First-principles data

- TaZrHfTe6 (Cm): rVV10 computed band gap 0.00 eV
- Sn2CuAuPd(11-20) slab (P3m1), 6.6-Å-thick slab: DFT-r2SCAN computed band gap 0.00 eV
- RhLiRb2H6(11-20) slab (P-3m1), 8.9-Å-thick slab: DFT (LDA) computed band gap 2.21 eV
- ordered NiSi0.5Ge0.5 (P21): DFT-HSE06 computed band gap 0.00 eV
- La3NOS2 (C2/m): HISS+SOC computed band gap 3.35 eV
- Au6Cu5In, (001) film, about 13 Å thick ({110} on the underlying cubic axes), with Ag for the outermost Au: WC computed band gap 0.00 eV
- Sn2AgYS4 (P2/m): DFT-HSE06 computed band gap 1.16 eV
- Zr5Se4(110) slab (I4/m), 14.6-Å-thick slab: BEEF-vdW computed band gap 0.00 eV
- BiLaO2Se(010) slab (P21/m), 4.1-Å-thick slab: HSEsol+SOC computed band gap 2.97 eV
- Pt5Au (P4/mmm), (110) surface, 3.9 Å film: HISS computed band gap 0.00 eV
- ZnSnSe2 (P63mc): HISS computed band gap 1.22 eV
- BiInS2(010) slab (C2/m), 3.7-Å-thick slab: DFT-r2SCAN computed band gap 0.90 eV
- BeCd3Te3Se (R3m): DFT-PBEsol computed band gap 1.04 eV
- ZnAgCr4Se8 (F-43m): DFT-HSE06 computed band gap 0.00 eV
- Al5Si (P-62m): DFT (LDA) computed band gap 0.00 eV
- Sn2Al3ZnCa3 (P-62m): DFT-PBEsol computed band gap 0.00 eV
- SnRh5 (C2/m): DFT-PBEsol computed band gap 0.00 eV
- Al2GaBP4(11-20) slab (P3m1), 9.2-Å-thick slab: DFT-HSE06 computed band gap 1.86 eV
- RhMg2Ca(010) slab (Pnma), 11.7-Å-thick slab: HISS computed band gap 0.00 eV
- NbRu2NiAl2 (Amm2), (010) surface, 4.2 Å film: r²SCAN+rVV10 computed band gap 0.00 eV
- Ni2PtCo(100) slab (I-4m2), 9.0-Å-thick slab: HISS computed band gap 0.00 eV
- Cu5Pd(100) slab (Cmmm), 3.7-Å-thick slab: DFT-HSE06 computed band gap 0.00 eV
- Mg4Ra4SbP3H4 (P3m1): SOGGA computed band gap 1.50 eV
- ordered Cd0.5Hg0.5VO3 (P1): DD-RSH-CAM computed band gap 1.79 eV
- Ti2FePtSb2 (I-42d), (110) surface, 8.5 Å film: DFT-HSE06 computed band gap 0.76 eV
- WSeS (Cm): DFT-r2SCAN computed band gap 1.15 eV; vs experiment: WSeS (P3m1): optical gap 1.9 eV (film, 1 layer, 0 K, photoluminescence)
- AlCuNiZr (P-6m2): DFT-HSE06 computed band gap 0.00 eV
- Mg2Cd2STe3 (Cm): r²SCAN+D4 computed band gap 1.77 eV
- ZnAgZr4 (P4/mmm): DFT-r2SCAN computed band gap 0.00 eV
- YNi2Ge (P63/mmc), (10-10) surface, 3.5 Å film: DFT-HSE06 computed band gap 0.00 eV
- InAg5Au6, (001) thin film, t_film ≈ 12 Å, surface ∥ parent {110}_tet: SG4 computed band gap 0.00 eV
- CuAg2Mg, (100) thin film, thickness ≈ 10 Å, indexed as {110} in the underlying tetragonal cell, Pd substituted for the outermost Ag: DFT-HSE06 computed band gap 0.00 eV